crystal	space group	system	theory	remark	result	experiment
InGaSb2	P3m1	-	LDA	-	average volume per atom 30.7 Å^3/atom	-
ZnCu2WO4	P4/mmm	-	vdW-DF-C09	-	average volume per atom 10.1 Å^3/atom	-
Mn5SiP3	C2/c	-	PBE	-	average volume per atom 12.8 Å^3/atom	-
Cs2AgTaS4	Fddd	uniaxial strain ε = +2% along [001]	MACE-MPA-0 (machine-learned potential)	-	strain energy 0.774 meV atom⁻¹; uniaxial stress (tension positive) 0.358 GPa	-
C15 TaCo2	-	uniaxial strain ε = +1.2% along [001]	EAM (force field)	-	average volume per atom 13.1 Å^3/atom	unstrained TaCo2 (Fd-3m): volume = 12.59 Å³/atom (diffraction)
ordered Ge0.2Si0.8C	I-4	-	PBEsol	-	static k value 10.6	-
Fe2Co3Pt7Cu2	P4mm	-	PW91	-	density of states within about 0.4 eV of the Fermi energy 0.886 states/eV per atom; spin polarisation of the electronic states near the Fermi level -40.51 %; highest spin magnetic moment among all atomic sites 2.840 μ_B	-
Hg3Li	P6_3/mmc	-	PBE	-	calculated band gap 0.00 eV	band gap = 0 eV (DO_19, a metal, no gap)
MgAgAs-type ErNiSb	-	-2.25% biaxial strain parallel to (001), zero out-of-plane strain	r²SCAN	doubtful	density of states within about 0.2 eV of the Fermi energy 0.254 states/eV per atom; spin polarisation of the electronic states near the Fermi level -80.96 %	-
SrCaRh3O8	R3m	-	r²SCAN	-	density of states within about 0.4 eV of the Fermi energy 0.494 states/eV per atom; spin polarisation of the electronic states near the Fermi level -18.65 %; highest spin magnetic moment among all atomic sites 0.158 μ_B	-
Ga2AlPAs2	C2	+0.75% biaxial strain in the (001) plane	MACE-MPA-0 (machine-learned potential)	-	average volume per atom 22.7 Å^3/atom	-
ordered Cd0.5Zn0.5O	R3m	biaxial ε_∥ = +1.5%, (10-10) plane	r²SCAN	-	strain energy 2.922 meV atom⁻¹; direction-averaged in-plane stress σ_ip (positive for tension) 2.273 GPa	-
Rh2Co4CuAl7	Amm2	-	MACE-MPA-0 (machine-learned potential)	-	average volume per atom 12.4 Å^3/atom	-
scandium aluminate	Cm	-	PBEsol	-	shortest center-to-vertex distance in the O coordination polyhedron 1.807 Å; longest O–X distance (X = first-shell neighbor) 2.141 Å	-
Mg3CTe	Pm-3m	biaxial ε_∥ = +1.6%, (001) plane	PBE0@PBE	-	calculated smallest valence-to-conduction band gap at the same k-point 1.967 eV	-
manganese telluride	P6_3/mmc	-	rSCAN	-	net magnetization 0.00 Bohr magnetons per atom	-
SrHfZn2	P4/mmm	uniaxially strained by +2% along [001], zero transverse strain	r²SCAN	-	density of states within about 0.2 eV of the Fermi energy 0.468 states/eV per atom	-
Ho2VS5	Pbam	-	PBE	-	formation enthalpy -1.81 eV per atom	-
CoPd3	P-6m2	at 2 GPa	LDA	-	DOS at E_F 1.346 states/eV per atom; spin polarisation of the electronic states near the Fermi level -29.80 %; highest spin magnetic moment among all atomic sites 1.908 μ_B	CoPd3 (phase not stated) at ambient pressure: ordered moment = 2 μB (for Co, neutron diffraction)
L21 NbFe2Al	-	-	PBE	-	Poisson's ratio from the Hill-averaged bulk and shear moduli 0.249; longitudinal wave speed c_L in a polycrystal 7.186 km/s; shear sound speed (polycrystalline) 4.156 km/s; Debye temperature Θ_D from the average sound velocity 584.8 K	-
ScCd4	I4/m	-	PBE	-	DOS at E_F 0.507 states/eV per atom	-
KCrBi2O7	C2	-	r²SCAN	doubtful	density of states within about 0.4 eV of the Fermi energy 0.392 states/eV per atom	-
WS3	P4/nmm	at 3 GPa	rev-vdW-DF2	-	lattice parameter a 6.275 Å; lattice constant c 5.324 Å; calculated density 4.436 g/cm3; mean nearest-neighbour distance 2.209 Å; shortest interatomic distance involving W 2.122 Å	-
ordered BaHg0.5Zn0.5O2	P2	biaxial ε_∥ = +3%, (100) plane	PBE	-	longest Ba–X distance (X = first-shell neighbor) 2.820 Å; out-of-plane strain ε_⊥ for the (100) orientation -2.970 %	-
CdZnSeTe	P3m1	-	PBE	-	average volume per atom 29.4 Å^3/atom	-
h-boron nitride	P6_3/mmc	biaxial ε_∥ = +0.75%, (0001) plane	HSE06@PBE	-	calculated smallest valence-to-conduction band gap at the same k-point 4.747 eV	BN (hexagonal (h-BN), P63/mmc): smallest direct gap = 6.4 eV (film, 300 K, photocurrent spectroscopy)
LiMg2Ga	Fm-3m	-	WC	-	density of states within about 0.2 eV of the Fermi energy 0.276 states/eV per atom; mean Fermi velocity ⟨v_F⟩ 6.772 10⁵ m/s	-
MgCuO2	P-6m2	-	r2SCAN+D4	-	formation enthalpy -1.83 eV per atom	-
Li4InVO6	Cm	-	PET-OMat-S (machine-learned potential)	-	average volume per atom 12.1 Å^3/atom	-
rock-salt titanium nitride	Fm-3m	-	MACE-MPA-0 (machine-learned potential)	-	G_VRH 163.9 GPa; Hill-averaged Young's modulus 401.4 GPa; elastic constant C11 542.7 GPa; elastic constant C12 92.25 GPa; elastic constant C44 132.3 GPa	shear modulus = 192 GPa (cubic), Young's modulus = 350 GPa, C11 = 625 GPa (cubic), C12 = 171 GPa (cubic), C44 = 170 GPa (cubic)
germanium	I4/mmm	initial space group: Immm	r²SCAN	-	density of states within about 0.4 eV of the Fermi energy 0.430 states/eV per atom; total energy with respect to the diamond structure 566.6 meV atom⁻¹	-
magnesium silicide	Fm-3m	at the lattice parameters of Mg2Ge	MS2	-	calculated smallest valence-to-conduction band gap at the same k-point 2.431 eV	unstrained Mg2Si (Fm-3m): smallest direct gap = 2.17 eV (roughly, at 77 K, by reflectivity)